Computed values

At the PET-OMAD-S (machine-learned potential) level, BaPdGa6 (P4/mmm) shows an arithmetic mean of the Voigt and Reuss shear moduli of 29.80 GPa, a Young's modulus (Voigt–Reuss–Hill average) of 77.37 GPa, an elastic tensor component C11 of 109.5 GPa, an elastic tensor component C12 of 36.57 GPa, an elastic tensor component C13 of 43.16 GPa and an elastic tensor component C33 of 110.3 GPa. According to PET-MAD-S 1.6+D3(BJ) (machine-learned potential), ordered AlSe₀.₂₅S₀.₇₅ (Cm) has an arithmetic mean of the Voigt and Reuss shear moduli of 18.91 GPa, a Young's modulus (Voigt–Reuss–Hill average) of 47.97 GPa and a Poisson's ratio (Hill) of 0.269. According to SevenNet-0 (machine-learned potential), intermetallic CoPd₂ (Immm) has an arithmetic mean of the Voigt and Reuss shear moduli of 47.21 GPa, a Young's modulus (Voigt–Reuss–Hill average) of 130.4 GPa, a Poisson's ratio (Hill) of 0.381, a vL (polycrystal) of 4.819 km/s, a polycrystalline transverse sound velocity of 2.111 km/s and an elastic Debye temperature θD of 293.1 K. At the DFT-HSE06 level, the iron sulfide FeS (P6₃/mmc) shows an arithmetic mean of the Voigt and Reuss shear moduli of 84.68 GPa, a Young's modulus (Voigt–Reuss–Hill average) of 211.1 GPa, an elastic tensor component C11 of 238.9 GPa, an elastic tensor component C12 of 90.17 GPa, an elastic tensor component C13 of 86.60 GPa and an elastic tensor component C33 of 245.6 GPa. At the PET-OMat-S (machine-learned potential) level, intermetallic Co₄CdIn₃ (P4/mmm) shows an arithmetic mean of the Voigt and Reuss shear moduli of 50.43 GPa, a Young's modulus (Voigt–Reuss–Hill average) of 132.5 GPa, an elastic tensor component C11 of 153.3 GPa, an elastic tensor component C12 of 103.0 GPa, an elastic tensor component C13 of 99.66 GPa and an elastic tensor component C33 of 156.8 GPa. At the rev-vdW-DF2 level, α-cristobalite SiO2 (P41212) shows an arithmetic mean of the Voigt and Reuss shear moduli of 40.52 GPa, a Young's modulus (Voigt–Reuss–Hill average) of 76.87 GPa, an elastic tensor component C11 of 84.37 GPa, an elastic tensor component C12 of 3.97 GPa and an elastic tensor component C13 of 0.64 GPa. When it is measured, the shear modulus is 39.1 GPa (α-cristobalite, 298 K, Voigt-Reuss-Hill average), the Young's modulus is 65.2 GPa (Hill average of Brillouin-scattering elastic constants), the C11 is 59.4 GPa (single crystal, Brillouin scattering), the C12 is 3.8 GPa (Brillouin scattering) and the C13 is -4.4 GPa (single crystal, Brillouin scattering). At the PET-OMAD-S (machine-learned potential) level, the lanthanum germanide La₅Ge₄ (C2/m) shows an arithmetic mean of the Voigt and Reuss shear moduli of 25.44 GPa, a Young's modulus (Voigt–Reuss–Hill average) of 65.74 GPa, a Poisson's ratio (Hill) of 0.292, a vL (polycrystal) of 3.575 km/s, a polycrystalline transverse sound velocity of 1.938 km/s and an elastic Debye temperature θD of 215.1 K. At the PBEsol+D3 level, the sodium calcium phosphide NaCaP (F4̄3m) shows an arithmetic mean of the Voigt and Reuss shear moduli of 23.14 GPa, a Young's modulus (Voigt–Reuss–Hill average) of 58.02 GPa, an elastic tensor component C11 of 77.49 GPa, an elastic tensor component C12 of 20.11 GPa and an elastic tensor component C44 of 20.04 GPa. At the rev-vdW-DF2 level, Mg₂Ga₂Te₂Se₃ (P3̄m1) shows an arithmetic mean of the Voigt and Reuss shear moduli of 15.31 GPa, a Young's modulus (Voigt–Reuss–Hill average) of 39.75 GPa, an elastic tensor component C11 of 67.94 GPa, an elastic tensor component C12 of 35.70 GPa, an elastic tensor component C13 of 13.06 GPa and an elastic tensor component C33 of 48.30 GPa. At the SevenNet-l3i5 (machine-learned potential) level, intermetallic VPdAu₆ (C2/m) shows an arithmetic mean of the Voigt and Reuss shear moduli of 26.65 GPa, a Young's modulus (Voigt–Reuss–Hill average) of 75.19 GPa, a Poisson's ratio (Hill) of 0.411, a vL (polycrystal) of 3.303 km/s, a polycrystalline transverse sound velocity of 1.286 km/s and an elastic Debye temperature θD of 168.0 K. According to MEAM (force field), CrFe2Ni5 (I4/mmm) has an arithmetic mean of the Voigt and Reuss shear moduli of 80.43 GPa, a Young's modulus (Voigt–Reuss–Hill average) of 210.7 GPa, an elastic tensor component C11 of 305.8 GPa, an elastic tensor component C12 of 105.7 GPa, an elastic tensor component C13 of 143.4 GPa and an elastic tensor component C33 of 265.9 GPa. At the SevenNet-0 (machine-learned potential) level, SrPbCuO₂F₂ (Cmcm) shows an arithmetic mean of the Voigt and Reuss shear moduli of 33.64 GPa, a Young's modulus (Voigt–Reuss–Hill average) of 88.78 GPa, a Poisson's ratio (Hill) of 0.320, a vL (polycrystal) of 4.359 km/s, a polycrystalline transverse sound velocity of 2.244 km/s and an elastic Debye temperature θD of 301.9 K. According to rev-vdW-DF2, the zirconium selenide ZrSe₂ (R3̄m) (on the lattice of SnSe2) has an arithmetic mean of the Voigt and Reuss shear moduli of 15.33 GPa, a Young's modulus (Voigt–Reuss–Hill average) of 38.66 GPa, an elastic tensor component C11 of 93.27 GPa, an elastic tensor component C12 of 16.47 GPa and an elastic tensor component C13 of 7.91 GPa. At the PET-MAD-S 1.6 (machine-learned potential) level, BeZnSnGeP₄ (Ama2) shows an arithmetic mean of the Voigt and Reuss shear moduli of 47.25 GPa, a Young's modulus (Voigt–Reuss–Hill average) of 116.6 GPa, a maximum zone-centre vibrational frequency of the computational cell of 558.9 cm^-1, a relative energy vs. I4̄ ordering of 26.92 meV atom⁻¹, a Poisson's ratio (Hill) of 0.234 and a vL (polycrystal) of 5.807 km/s. At the MACE-MPA-0 (machine-learned potential) level, Ta2Ni2GeSi (Pmc21) shows an arithmetic mean of the Voigt and Reuss shear moduli of 89.63 GPa, a Young's modulus (Voigt–Reuss–Hill average) of 237.2 GPa, a Poisson's ratio (Hill) of 0.323, a vL (polycrystal) of 5.438 km/s, a polycrystalline transverse sound velocity of 2.778 km/s and an elastic Debye temperature θD of 386.1 K. According to SevenNet-0 (machine-learned potential), intermetallic Ag₉Zn (P4/m) has an arithmetic mean of the Voigt and Reuss shear moduli of 14.12 GPa, a Young's modulus (Voigt–Reuss–Hill average) of 40.22 GPa, an elastic tensor component C11 of 105.0 GPa, an elastic tensor component C12 of 78.61 GPa, an elastic tensor component C13 of 81.91 GPa and an elastic tensor component C33 of 98.41 GPa. At the DFT-PBEsol level, the cobalt manganese tantalum oxide CoMn₂TaO₆ (P1) shows an arithmetic mean of the Voigt and Reuss shear moduli of 47.54 GPa, a Young's modulus (Voigt–Reuss–Hill average) of 128.6 GPa, a maximum spin magnetic moment on a single atom of 3.748 μ_B, a Poisson's ratio (Hill) of 0.353, a vL (polycrystal) of 5.464 km/s and a polycrystalline transverse sound velocity of 2.604 km/s. At the SevenNet-0 (machine-learned potential) level, Ti3SnO (Pm-3m) shows an arithmetic mean of the Voigt and Reuss shear moduli of 37.60 GPa, a Young's modulus (Voigt–Reuss–Hill average) of 103.4 GPa, an elastic tensor component C11 of 174.2 GPa, an elastic tensor component C12 of 118.8 GPa, an elastic tensor component C44 of 46.20 GPa and a Poisson's ratio (Hill) of 0.374. At the DFT-r2SCAN level, the yttrium indium zirconium telluride Y₃In₃ZrTe₈ (R3̄m) shows an arithmetic mean of the Voigt and Reuss shear moduli of 20.26 GPa, a Young's modulus (Voigt–Reuss–Hill average) of 48.59 GPa, an elastic tensor component C11 of 58.42 GPa, an elastic tensor component C12 of 13.39 GPa, an elastic tensor component C13 of 14.40 GPa and an elastic tensor component C33 of 43.21 GPa. According to PET-MAD-S 1.6 (machine-learned potential), the zirconium copper phosphide Zr₃CuP (Cmcm) has an arithmetic mean of the Voigt and Reuss shear moduli of 45.39 GPa, a Young's modulus (Voigt–Reuss–Hill average) of 121.0 GPa, a Poisson's ratio (Hill) of 0.333, a vL (polycrystal) of 5.407 km/s, a polycrystalline transverse sound velocity of 2.704 km/s and an elastic Debye temperature θD of 334.4 K. According to PET-OMAD-S (machine-learned potential), Ir₄Rh₄Zn₄Al₃Ga (P4̄2m) has an arithmetic mean of the Voigt and Reuss shear moduli of 97.91 GPa, a Young's modulus (Voigt–Reuss–Hill average) of 253.8 GPa, an elastic tensor component C11 of 308.6 GPa, an elastic tensor component C12 of 157.0 GPa, an elastic tensor component C13 of 157.7 GPa and an elastic tensor component C33 of 307.0 GPa. At the MACE-MPA-0 (machine-learned potential) level, Mn7Ru (Im-3m) shows an arithmetic mean of the Voigt and Reuss shear moduli of 62.88 GPa, a Young's modulus (Voigt–Reuss–Hill average) of 151.7 GPa, an elastic tensor component C11 of 110.0 GPa, an elastic tensor component C12 of 73.97 GPa, an elastic tensor component C44 of 135.1 GPa and a Poisson's ratio (Hill) of 0.206. According to MACE-MPA-0 (machine-learned potential), Ir has an arithmetic mean of the Voigt and Reuss shear moduli of 227.7 GPa, a Young's modulus (Voigt–Reuss–Hill average) of 584.0 GPa, an elastic tensor component C11 of 706.2 GPa, an elastic tensor component C12 of 317.5 GPa, an elastic tensor component C44 of 253.2 GPa and a Poisson's ratio (Hill) of 0.282. Measurements on it find a shear modulus of 220 GPa (298 K), a Young's modulus of 520 GPa (291 K), a C11 of 580 GPa (single crystal, 300 K), a C12 of 242 GPa (single crystal, 300 K), a C44 of 262 GPa (fcc) and a Poisson's ratio of 0.26. According to SevenNet-0+D3(BJ) (machine-learned potential), C₁₈H₁₀Te₄ (P1̄) has an arithmetic mean of the Voigt and Reuss shear moduli of 4.98 GPa, a Young's modulus (Voigt–Reuss–Hill average) of 13.09 GPa and a Poisson's ratio (Hill) of 0.313.